Calculations on monoclinic RbAuI3 (space group C2/m, #12) with DFT-PBEsol yield a mean atomic volume of 39 A^3/atom. Experimentally, it has a volume of 40.85 Å³/atom (295 K, diffraction).
Calculations on tetragonal Li3Cl2I (space group I4/mmm, #139) with DFT-r2SCAN yield a mean atomic volume of 21 A^3/atom.
Calculations on cubic SnPb3Se4 (space group Pm-3m, #221) with DFT-r2SCAN yield a mean atomic volume of 29 A^3/atom.
Calculations on monoclinic HfZrS4 (space group C2/m, #12) with PBE+D3(BJ) yield a mean atomic volume of 22 A^3/atom.
With DFT-PBEsol, we obtain for rhombohedral Zn2STe (space group R3m, #160) a mean atomic volume of 23 A^3/atom.
Calculations on cubic BAs (space group F-43m) with DFT-PBEsol yield a mean atomic volume of 14 A^3/atom. When BAs (F-43m) is measured, the volume is 13.63 Å³/atom (diffraction).
With AM05, we obtain for cubic perovskite CsCdBr3 (space group Pm-3m, #221) a mean atomic volume of 34 A^3/atom. Experimentally, it has a volume of 30.28 Å³/atom (diffraction).
Calculations on orthorhombic FeNiB2 (space group Pmn21, #31) with SevenNet-l3i5 (machine-learned potential) (remark: doubtful: it relaxed to a cell whose proportions differ from the given one's by over 8%) yield a mean atomic volume of 8 A^3/atom.
With DFT-PBEsol, we obtain for hexagonal KSn2AsBr2 (space group P-6m2, #187) a mean atomic volume of 30 A^3/atom.
Calculations on V2CrFe (space group P4/mmm) with DFT-PBEsol yield a mean atomic volume of 12 A^3/atom.
Calculations on tetragonal PtNi4Al5 (space group P4/mmm, #123) with PET-OMat-S (machine-learned potential) yield a mean atomic volume of 13 A^3/atom.
Calculations on monoclinic MgCu2SnSe4 (space group C2/m, #12) with PET-OMAD-S (machine-learned potential) (remark: doubtful: it relaxed to a cell whose proportions differ from the given one's by over 8%) yield a mean atomic volume of 19 A^3/atom.
With PET-MAD-S 1.6 (machine-learned potential), we obtain for cubic ScGa (space group Pm-3m, #221) a mean atomic volume of 19 A^3/atom. When ScGa (Cmcm) is measured, the volume is 19.98 Å³/atom (diffraction).
Calculations on hexagonal FeTe with DFT-PBEsol yield a mean atomic volume of 17 A^3/atom. In experiments on it, the volume is 17.67 Å³/atom (diffraction).
With optB88-vdW, we obtain for monoclinic Hf2TiSe6 (space group C2/m, #12) a mean atomic volume of 24 A^3/atom.
With PBEsol+U, we obtain for tetragonal Ag3CrO4Br (space group P4/nmm, #129) a mean atomic volume of 16 A^3/atom.